Co12NbTaTi2 (P4/mmm), -1.6% [100] uniaxial strain by MS1 -> electronic density of states near the Fermi level (within about 0.4 eV) 0.635 states/eV per atom
GaIn4B2P7 (Imm2) by LDA (VWN) -> theoretical minimum direct band gap 0.164 eV
K2NiF4-type CrSr2O4 by GGA-PBEsol -> theoretical band-gap energy 0.00 eV [lab value: CrSr2O4 (I4/mmm): band gap 0.3 eV (film, in-plane optical conductivity)]
C6H5FN2S2 (P2_1/c) by DFT-LDA (remark: doubtful: it includes the strain energy of another functional's geometry) -> enthalpy of formation -0.12 eV atom⁻¹
orthorhombic copper germanium selenide by EV93 -> electronic density of states near the Fermi level (within about 0.2 eV) 0.135 states/eV per atom
CrHfF6 (I4/mmm), spins alternating (101) planes by r2SCAN meta-GGA -> net magnetic moment μ 0.00 μ_B/atom
Zn3MgSe2Te2 (Cmmm) by DFT-LDA -> atomic volume 20.6 Å^3/atom
Co4SiGe (Pmc2_1) by r2SCAN meta-GGA (remark: doubtful) -> incompressibility 216 GPa
Co3Ir (Pm-3m), keeping the IrPd3 lattice by PBEsol+DMFT -> theoretical band-gap energy 0.00 eV
CdSb2 (I4_122) by r2SCAN meta-GGA -> stiffness matrix element C33 64.07 GPa, stiffness matrix element C44 25.33 GPa, VRH Poisson's ratio 0.293
Y2TiPd6 (P6/mmm) by MACE-MPA-0 (machine-learned potential) (remark: without LO-TO splitting) -> highest phonon wavenumber at q = 0 (without LO–TO splitting) 233 cm⁻¹
PtFeMnTi (Pmmm), -2.4% [001] uniaxial strain by MVS (remark: doubtful) -> electronic density of states near the Fermi level (within about 0.2 eV) 0.595 states/eV per atom, mean magnitude of the group velocity on the Fermi surface 2.802 10⁵ m/s, spin polarisation in the vicinity of the Fermi level -85.68 %, largest on-site spin moment 3.394 μB
Cd3HgS3Te (P3m1) by HSE06 hybrid DFT -> theoretical minimum direct band gap 0.258 eV
TlV5 (Cmmm) by PET-MAD-S 1.6 (machine-learned potential) -> enthalpy of formation 0.17 eV atom⁻¹
ilmenite-type manganese metagermanate (R-3), biaxial ε_∥ = -1%, (0001) plane by r2SCAN meta-GGA -> atomic volume 10.3 Å^3/atom [lab value: unstrained MnGeO3 (Pbca): volume 12.07 Å³/atom (diffraction)]
vanadium diselenide (P-3m1), ferromagnetic (10-10) sheets with alternating magnetization by MS-PBEl (remark: doubtful) -> net magnetic moment μ 0.00 μ_B/atom
SnHfSe4 (P-3m1), biaxial ε_∥ = -1%, (0001) plane by GW (G0W0 from PBE) -> theoretical minimum direct band gap 1.545 eV
tetragonal scheelite BiVO4 (I41/a) by HSE06 hybrid DFT -> onset energy of strong light absorption (abs. coeff. 10/μm) 3.367 eV, R at 589 nm 19.72 %, n at 589 nm 2.598, optical extinction coefficient at a wavelength of 589 nm 0.000, n at 193 nm 2.627, optical extinction coefficient at a wavelength of 193 nm 1.320 [lab value: BiVO4 (phase not stated): refractive index 2.45 (single crystal, at 670 nm, mean refractive index)]
Ni5Fe3Mn2 (P4/mmm) by r2SCAN meta-GGA (remark: doubtful: it relaxed to a cell whose proportions differ from the given one's by over 8%) -> stiffness matrix element C13 159.0 GPa, stiffness matrix element C33 245.1 GPa, stiffness matrix element C44 111.2 GPa, largest on-site spin moment 3.687 μB, VRH Poisson's ratio 0.321, isotropic aggregate V_P 5.726 km s⁻¹
Pb3Sn3STe5 (Cm) by WC -> enthalpy of formation -0.40 eV atom⁻¹
GeClF3 (Cmc2_1), at 3 GPa by DFT-LDA -> theoretical band-gap energy 4.26 eV
W2SeTe3 (Pm), biaxial ε_∥ = +1.5%, (001) plane by revTPSS -> electronic density of states near the Fermi level (within about 0.2 eV) 0.223 states/eV per atom
AuSr2P (R3m), keeping the Ba2AuP lattice by WC (remark: doubtful) -> direction-averaged hole mass m_h (harmonic mean) 1.635 mₑ
CuCo3 (P-6m2), biaxial ε_∥ = +0.8%, (0001) plane by rSCAN -> electronic density of states near the Fermi level (within about 0.2 eV) 0.894 states/eV per atom, mean magnitude of the group velocity on the Fermi surface 2.980 10⁵ m/s, spin polarisation in the vicinity of the Fermi level -69.91 %, largest on-site spin moment 1.800 μB
NbV2TiO8 (P2/m) by r2SCAN meta-GGA -> theoretical band-gap energy 0.00 eV
NiFe5Cr (R3m) by SevenNet-l3i5 (machine-learned potential) -> atomic volume 11.3 Å^3/atom
BiTlKH (P3m1) by r²SCAN+D3(BJ) -> atomic volume 28.9 Å^3/atom
Al5InP2As4 (P3m1), +2% uniaxial strain along [1-100], other dimensions held by r2SCAN meta-GGA -> direction-averaged hole mass m_h (harmonic mean) 0.311 mₑ, ΔE vs. the undeformed cell 3.975 meV/atom, uniaxial stress (+ tensile, − compressive) 2.760 GPa
Ga2S2Te (R-3m), -3% biaxial strain in the (0001) plane, other dimensions held by HSE06+D3(BJ) -> theoretical band-gap energy 0.00 eV
V6Ta4GeSi (P-3m1), biaxial ε_∥ = +1%, (0001) plane by GGA-PBEsol -> electronic density of states near the Fermi level (within about 0.4 eV) 1.067 states/eV per atom, ΔE vs. the undeformed cell 3.048 meV/atom, average in-plane stress (tensile positive) 3.135 GPa
Mo4Ta2C3 (C2/m) by DFT-LDA -> theoretical band-gap energy 0.00 eV
Te2SeSO8 (Cm), -0.5% [010] uniaxial strain by GW (G0W0 from r²SCAN) -> theoretical minimum direct band gap 4.871 eV